Calculated properties

| Crystal | Space group | Case | measured | Functional | Volume [Å³ per atom] |
|---|---|---|---|---|---|
| ordered InP0.4As0.2Sb0.4 | I-4m2 | - | - | HSE06 hybrid DFT | 29.8 |
| Zr2Ni2Sn | Cmmm | (010) plane strained biaxially by -0.75% | unstrained Zr2Ni2Sn (P4/mbm): volume 17.05 Å³/atom (diffraction) | HSE06 hybrid DFT | 17.2 |
| half-Heusler LuNiSb | F-43m | at 4 GPa | LuNiSb (F-43m) at ambient pressure: volume 20.04 Å³/atom (diffraction) | r2SCAN meta-GGA | 19.4 |
| Ba2AgCu | R3m | -3% biaxial strain in the (11-20) plane | - | HSE06 hybrid DFT | 38.6 |
| ordered LuTa0.5Nb0.5O4 | I-4 | - | - | MACE-MPA-0+D3(BJ) (machine-learned potential) | 11.9 |
| TiPt2S2Se4 | P3m1 | - | - | rVV10 | 21.4 |
| Ge5Si | P21 | - | - | GFN1-xTB (tight binding) | 22.0 |
| MgZnSn2P3Sb | P1 | - | - | PBE0 | 25.8 |
| ordered Sc0.5In0.5N | R-3m | - | - | PET-MAD-S 1.6 (machine-learned potential) | 11.9 |
| D022 Pd3In | - | - | - | SOGGA | 15.5 |
| Cs2NaTa3O9 | P-3m1 | - | - | HSE06 hybrid DFT | 13.3 |
| Ca2AgSn | Fm-3m | - | - | HSE12s | 27.2 |
| ScPd2Ga | P4/mmm | - | ScPd2Ga (Fm-3m): volume 15.97 Å³/atom (diffraction) | r2SCAN meta-GGA | 16.2 |
| Sn2CGe | P3m1 | - | - | DFT (PBEsol) | 21.7 |
| AlPO4 | P21 | (001) plane strained biaxially by -2.4% | unstrained AlPO4 (P3221): volume 12.88 Å³/atom (298 K, diffraction) | SOGGA | 15.1 |
| RuCoNiAl3 | P4mm | (001) plane strained biaxially by -1% | - | HSE06 hybrid DFT | 11.9 |
| In2Te | Cmcm | - | - | HSE06 hybrid DFT | 31.1 |
| WRuCoIr | Pmmm | - | - | PET-OMat-S (machine-learned potential) | 13.6 |
| rock-salt ZrC | Fm-3m | +1.5% biaxial strain in the (110) plane | unstrained ZrC (Fm-3m): volume 12.98 Å³/atom (298 K, diffraction) | r2SCAN meta-GGA | 13.4 |
| La6AsP2Sb3 | C2/m | - | - | PET-MAD-S 1.6 (machine-learned potential) | 31.4 |
| La6Cd3In | Pmm2 | - | - | HISS | 32.5 |
| YRhPtPd | Pmmm | - | - | r2SCAN meta-GGA | 16.8 |
| HgAt2 | P42/nmc | - | - | PET-MAD-S 1.6+D3(BJ) (machine-learned potential) | 43.0 |
| Zr2O | P-31m | - | - | DFT (PBEsol) | 15.5 |
| ordered ZnSe0.25S0.5Te0.25 | I-4 | (100) plane strained biaxially by +1% | - | PET-MAD-S 1.6 (machine-learned potential) | 22.6 |
| CaBe5As4 | P-3m1 | - | - | DFT-LDA | 15.0 |
| PbZn4SSe4 | I-4m2 | - | - | PET-OMAD-S+D3(BJ) (machine-learned potential) | 23.5 |
| Ti6PdSb | Pm-3 | - | - | r2SCAN meta-GGA | 16.8 |
| ordered SnS0.25Se0.25Te0.5 | Pmm2 | - | - | PET-MAD-S 1.6 (machine-learned potential) | 29.8 |
| FrK2F3 | P-3m1 | +1.2% uniaxial strain along [0001] | - | HSE06 hybrid DFT | 22.8 |
| Cu7Ga | Fm-3m | - | - | WC | 11.9 |
| AgCuPS4 | I-4 | (001) plane strained biaxially by -1.5% | - | HSE06 hybrid DFT | 21.9 |